[r2SCAN+rVV10] BiGeSe₄ in #18: volume = 28.6 A^3/atom
[r2SCAN] V5Mn2Zn3 in Pm: highest magnetic moment on any atom = 3.16 Bohr magnetons, magnetization = 0.00 T, abs(P(E_F)) = 0.00 %
[r2SCAN] Ta₅Ge in #11: crystal density = 15.43 g/cm³, signed distance to the hull of all other phases (positive above) = 15 meV atom⁻¹, cohesive energy E_c = 7.48 eV per atom, density of states at the Fermi level = 0.72 per eV per atom
[PBE0] hafnon (HfSiO₄): heat of formation = -3.32 eV per atom [expt.: formation enthalpy = -2050 kJ/mol (powder, 298 K, drop solution calorimetry)]
[r2SCAN] Al₂ZnS₄ in #36: heat of formation = -1.11 eV per atom
[r2SCAN+U] Ni₂LaNO₅ in #2: heat of formation = -1.68 eV per atom
[r2SCAN] chalcopyrite CdGeP₂ in #122: crystal density = 4.57 g/cm³, signed distance to the hull of all other phases (positive above) = -18 meV atom⁻¹, cohesive energy E_c = 3.10 eV per atom [expt.: density = 4.48 g/cm³ (chalcopyrite)]
[r2SCAN] MnSc₂B₂ in #127: crystal density = 4.16 g/cm³, signed distance to the hull of all other phases (positive above) = 134 meV atom⁻¹, cohesive energy E_c = 5.18 eV per atom, density of states at the Fermi level = 0.38 per eV per atom
[r2SCAN] PdMgC in #123: net magnetization = 0.00 μB/atom
[r2SCAN] WHfO₄ in #2, no spin: crystal density = 10.20 g/cm³, cohesive energy E_c = 7.12 eV per atom
[r2SCAN+U] HfNi₃O₅ in #51: volume = 10.8 A^3/atom
[r2SCAN] Ge₂TaO₆ in #7: volume = 11.1 A^3/atom
[r2SCAN+rVV10] Ni2GeS4 in Pnma: heat of formation = -0.48 eV per atom
[r2SCAN] CrTiSi₂ in #65: heat of formation = -0.49 eV per atom
[r2SCAN] Pd₄H₃ in #221: volume = 9.6 A^3/atom
[HSE06] InZn₂Co in #59: calculated band-gap energy = 0.00 eV
[r2SCAN] VSc₆MgN₈ in #225: volume = 10.9 A^3/atom
[r2SCAN] WZrO₂N₂ in #4, (101) face: γ_surf = 1.20 J/m^2
[r2SCAN+rVV10] MoBiS₃ in #1: volume = 22.5 A^3/atom
[r2SCAN+rVV10] Sn₂InTe in #164: B_0 = 30 GPa
[r2SCAN+D4] Bi₃O₂S₃ in #139, (001) face: γ_surf = 0.27 J/m^2
[r2SCAN] RbNiO2 in I-42d, (110) surface: γ_surf = 0.54 J/m^2
[r2SCAN] La2Cr2B3 in P-42m: calculated band-gap energy = 0.00 eV
[r2SCAN] L12 IrMn₃ in #221: shear modulus of elasticity = 94 GPa, Young's modulus E = 231 GPa